Ag5In (R32) / PBEsol / DOS near E$_{F}$ (about ±0.2 eV) 0.272 states/eV per atom / Hill shear modulus 29.11 GPa / aggregate Young's modulus Y (VRH) 80.26 GPa / elastic constant C$_{11}$ 156.2 GPa / elastic constant C$_{12}$ 104.1 GPa / elastic constant C$_{13}$ 74.84 GPa
Ni2In-type MnCoGe, +0.8% biaxial strain parallel to (10-10) / AM05 / DOS near E$_{F}$ (about ±0.2 eV) 0.857 states/eV per atom / spin polarisation of the electronic states near the Fermi level -32.92 % / maximum local spin moment 2.937 Bohr magnetons; vs lab value: MnCoGe (hexagonal Ni2In-type, P63/mmc): ordered moment = 2.4 μB (for Mn, NMR)
Ta-Ru compound Ta$_{3}$Ru (Pm-3n, No. 223) / PBEsol / DOS near E$_{F}$ (about ±0.2 eV) 0.632 states/eV per atom / Hill shear modulus 101.2 GPa / aggregate Young's modulus Y (VRH) 267.3 GPa / elastic constant C$_{11}$ 473.6 GPa / elastic constant C$_{12}$ 135.8 GPa / elastic constant C$_{44}$ 70.91 GPa
In$_{3}$AlN$_{3}$As (P3m1, No. 156) / r²SCAN / DOS near E$_{F}$ (about ±0.2 eV) 0.067 states/eV per atom
Sc2ZrN3 (Immm) / rMS-RPBEl / DOS near E$_{F}$ (about ±0.2 eV) 0.186 states/eV per atom
Mn-Fe-Sn compound Mn$_{2}$FeSn (F-43m, No. 216) / TM / DOS near E$_{F}$ (about ±0.2 eV) 0.866 states/eV per atom / ⟨v$_{F}$⟩ 2.587 10⁵ m/s / spin polarisation of the electronic states near the Fermi level -9.82 % / maximum local spin moment 3.121 Bohr magnetons
Hf-Rh-Ni compound HfRh$_{2}$Ni (P4/mmm, No. 123) / r²SCAN / DOS near E$_{F}$ (about ±0.2 eV) 0.952 states/eV per atom / ⟨v$_{F}$⟩ 3.314 10⁵ m/s
Sc-Cu-Zn compound Sc$_{3}$Cu$_{2}$Zn (P4/mmm, No. 123), under uniaxial strain of +1% in the [110] direction / PBEsol / DOS near E$_{F}$ (about ±0.2 eV) 0.748 states/eV per atom / elastic strain energy 0.800 meV/atom / uniaxial stress σ (positive in tension) 1.168 GPa
InAgSeTe (R-3m) / r²SCAN / DOS near E$_{F}$ (about ±0.2 eV) 0.142 states/eV per atom
Ag-Au-Al compound AgAu$_{2}$Al (P6$_{3}$/mmc, No. 194) / r²SCAN+SOC / DOS near E$_{F}$ (about ±0.2 eV) 0.327 states/eV per atom
rocksalt scandium monosulfide (Fm-3m, No. 225), under uniaxial strain of -2.25% in the [001] direction / M06-SX / DOS near E$_{F}$ (about ±0.2 eV) 0.366 states/eV per atom / ⟨v$_{F}$⟩ 10.63 10⁵ m/s / elastic strain energy 9.950 meV/atom / uniaxial stress σ (positive in tension) -7.094 GPa
Hf2Ge (I4/mcm), +1% uniaxial strain along [110], other dimensions held / optB88-vdW / DOS near E$_{F}$ (about ±0.2 eV) 0.350 states/eV per atom / elastic strain energy 1.454 meV/atom / uniaxial stress σ (positive in tension) 2.317 GPa
Ti$_{3}$S$_{2}$Se$_{4}$ (P3m1, No. 156), -1% biaxial strain parallel to (0001) / LDA / DOS near E$_{F}$ (about ±0.2 eV) 0.323 states/eV per atom / elastic strain energy 2.098 meV/atom / direction-averaged in-plane stress σ$_{ip}$ (positive for tension) -1.668 GPa
γ'-molybdenum monocarbide (P6$_{3}$/mmc, No. 194), in the unit cell of MoN / HSE06 / DOS near E$_{F}$ (about ±0.2 eV) 0.265 states/eV per atom
NiAs-type ScTe (P63/mmc) / r²SCAN / DOS near E$_{F}$ (about ±0.2 eV) 0.716 states/eV per atom / ⟨v$_{F}$⟩ 3.597 10⁵ m/s / direction-averaged Drude plasma frequency 3.107 eV / in-plane Drude plasma frequency 2.600 eV / ω$_{p}$ ∥ c 3.928 eV / direction-averaged ρλ 20.22 10⁻¹⁶ Ω m²
Mg-Sc-Zr compound MgSc$_{2}$Zr (P4/mmm, No. 123) / r²SCAN / DOS near E$_{F}$ (about ±0.2 eV) 1.012 states/eV per atom / ⟨v$_{F}$⟩ 2.462 10⁵ m/s
Au-Cu-Ag-In compound Au$_{2}$Cu$_{3}$AgIn$_{2}$ (C222, No. 21) / vdW-DF2 (remark: doubtful) / DOS near E$_{F}$ (about ±0.2 eV) 0.335 states/eV per atom
TiZrMoSi$_{6}$ (titanium zirconium molybdenum silicide) (P2, No. 3) / r²SCAN+SOC / DOS near E$_{F}$ (about ±0.2 eV) 0.251 states/eV per atom
Ni3Ge (P63/mmc), on the lattice of Ni3Sn / r²SCAN / DOS near E$_{F}$ (about ±0.2 eV) 0.825 states/eV per atom
Ta-Pt compound Ta$_{7}$Pt (I4/mmm, No. 139) / PBEsol+SOC / DOS near E$_{F}$ (about ±0.2 eV) 0.705 states/eV per atom
Y-Pd-Sn compound YPd$_{2}$Sn (Fm-3m, No. 225) / r²SCAN / DOS near E$_{F}$ (about ±0.2 eV) 0.473 states/eV per atom / ⟨v$_{F}$⟩ 5.409 10⁵ m/s
P2O2Se (I4/mmm) / PBEsol / DOS near E$_{F}$ (about ±0.2 eV) 0.144 states/eV per atom
Ti3Ni (P4/mmm) / LDA (VWN) / DOS near E$_{F}$ (about ±0.2 eV) 1.123 states/eV per atom / ⟨v$_{F}$⟩ 2.409 10⁵ m/s
HfW2S2Se4 (P3m1) / r²SCAN / DOS near E$_{F}$ (about ±0.2 eV) 0.286 states/eV per atom
Nb3IrPt2 (P4/mmm) / WC / DOS near E$_{F}$ (about ±0.2 eV) 0.675 states/eV per atom
Zr$_{3}$C$_{2}$ (zirconium carbide) (P-3m1, No. 164) / PBEsol / DOS near E$_{F}$ (about ±0.2 eV) 0.493 states/eV per atom / Hill shear modulus 64.34 GPa / aggregate Young's modulus Y (VRH) 168.8 GPa / elastic constant C$_{11}$ 328.4 GPa / elastic constant C$_{12}$ 97.87 GPa / elastic constant C$_{13}$ 69.93 GPa
Fr$_{2}$ZnF$_{5}$ (francium zinc fluoride) (P4/mmm, No. 123), under uniaxial strain of +2% in the [110] direction, other dimensions fixed / HSE06 (remark: doubtful: the average over energy may be far from the value at the Fermi level itself, and can even change the other way) / DOS near E$_{F}$ (about ±0.2 eV) 0.717 states/eV per atom
Pt2Mo-type VNi$_{2}$, under uniaxial strain of +3% in the [001] direction / vdW-DF3-opt2 / DOS near E$_{F}$ (about ±0.2 eV) 0.866 states/eV per atom / ⟨v$_{F}$⟩ 3.377 10⁵ m/s / elastic strain energy 7.494 meV/atom / uniaxial stress σ (positive in tension) 7.152 GPa
MoAlB4 (P6/mmm), -2.4% uniaxial strain along [1-100] / r²SCAN / DOS near E$_{F}$ (about ±0.2 eV) 0.349 states/eV per atom / elastic strain energy 8.695 meV/atom / uniaxial stress σ (positive in tension) -13.69 GPa
Au$_{2}$ZnGe (gold zinc germanide) (Fm-3m, No. 225) / SOGGA / DOS near E$_{F}$ (about ±0.2 eV) 0.469 states/eV per atom / ⟨v$_{F}$⟩ 8.323 10⁵ m/s / direction-averaged Drude plasma frequency 7.905 eV / direction-averaged ρλ 7.434 10⁻¹⁶ Ω m²
ordered Zr$_{0.5}$Ti$_{0.5}$N (R-3m, No. 166) / HSE06 / DOS near E$_{F}$ (about ±0.2 eV) 0.331 states/eV per atom / ⟨v$_{F}$⟩ 8.037 10⁵ m/s
PbSi$_{3}$CGe$_{3}$ (Pmm2, No. 25), +2.4% biaxial strain parallel to (100) / r²SCAN / DOS near E$_{F}$ (about ±0.2 eV) 0.018 states/eV per atom / elastic strain energy 13.66 meV/atom / direction-averaged in-plane stress σ$_{ip}$ (positive for tension) 4.294 GPa